First-principles data

Within HSE06 hybrid DFT, SrAlGaB₂O₇ (R3, #146) (-3% equibiaxial strain in (0001)) is found to have a calculated smallest valence-to-conduction band gap at the same k-point of 6.142 eV, a strain energy E_s of 14.90 meV/atom and an average in-plane stress (σ_xx + σ_yy)/2 (tensile > 0) of -5.589 GPa.
scandium zirconium niobium oxide (ScZr₂NbO₈) (I-4, #82) was studied in HSE06 hybrid DFT, where its calculated smallest valence-to-conduction band gap at the same k-point equals 5.147 eV.
Li₃ClI₂ (Imm2, #44) (+0.75% equibiaxial strain in (001)) was studied in HSE06 hybrid DFT, where its calculated smallest valence-to-conduction band gap at the same k-point equals 5.282 eV.
Mg₃Cd₃SeTe₅ (P3m1, #156) was studied in mBJ, where its calculated smallest valence-to-conduction band gap at the same k-point equals 2.204 eV.
Within HSE06 hybrid DFT, CsK2Ag3Sb2 (R-3m) (on the lattice of RbK2Ag3Sb2) is found to have a calculated smallest valence-to-conduction band gap at the same k-point of 1.609 eV.
ordered AlP₀.₄As₀.₆ (I-4m2, #119) (6 GPa) was studied in r2SCAN meta-GGA, where its calculated smallest valence-to-conduction band gap at the same k-point equals 1.792 eV.
Within HSE06 hybrid DFT, zinc aluminum zirconium nitride (ZnAl₂ZrN₄) (Pm, #6) is found to have a calculated smallest valence-to-conduction band gap at the same k-point of 3.736 eV.
Within WC, cesium hexafluoroiodate(V) (CsIF₆) (R-3m, #166) is found to have a calculated smallest valence-to-conduction band gap at the same k-point of 4.057 eV.
AuAlSeTe (I2₁2₁2₁, #24) was studied in DFT (PBEsol) (remark: doubtful: the gap is so narrow that the bands may be crossed or inverted), where its calculated smallest valence-to-conduction band gap at the same k-point equals 0.073 eV.
Within DFT (PBEsol), sodium rubidium thallium iodide (NaRb₂TlI₆) (R-3, #148) is found to have a calculated smallest valence-to-conduction band gap at the same k-point of 0.719 eV.
titanium tin telluride (TiSnTe₄) (I-4, #82) was studied in HSE06 hybrid DFT, where its calculated smallest valence-to-conduction band gap at the same k-point equals 1.042 eV.
cadmium mercury zinc telluride (Cd₂HgZnTe₄) (Pmm2, #25) was studied in B1WC, where its calculated smallest valence-to-conduction band gap at the same k-point equals 1.216 eV.
Within DFT (PBEsol), Cu₂SiS₃ (Imm2, #44) (-0.75% equibiaxial strain in (010)) is found to have a calculated smallest valence-to-conduction band gap at the same k-point of 0.257 eV. When unstrained Cu2SiS3 (Cc) is measured, the band gap is 2.56 eV (powder).
lead tetroxide (Pb₃O₄) (Pbam, #55) (+1.5% equibiaxial strain in (100)) was studied in HSE06 hybrid DFT, where its calculated smallest valence-to-conduction band gap at the same k-point equals 2.538 eV.
Within PBEsol+D3(BJ), zinc(II) selenide (ZnSe) (R3m, #160) (+2% equibiaxial strain in (0001)) is found to have a calculated smallest valence-to-conduction band gap at the same k-point of 0.952 eV. In experiments on unstrained ZnSe (zincblende, F-43m), the band gap is 2.67 eV.
ZnCd₂C₃N₆ (C2/m, #12) (16 GPa) was studied in N12, where its calculated smallest valence-to-conduction band gap at the same k-point equals 2.895 eV.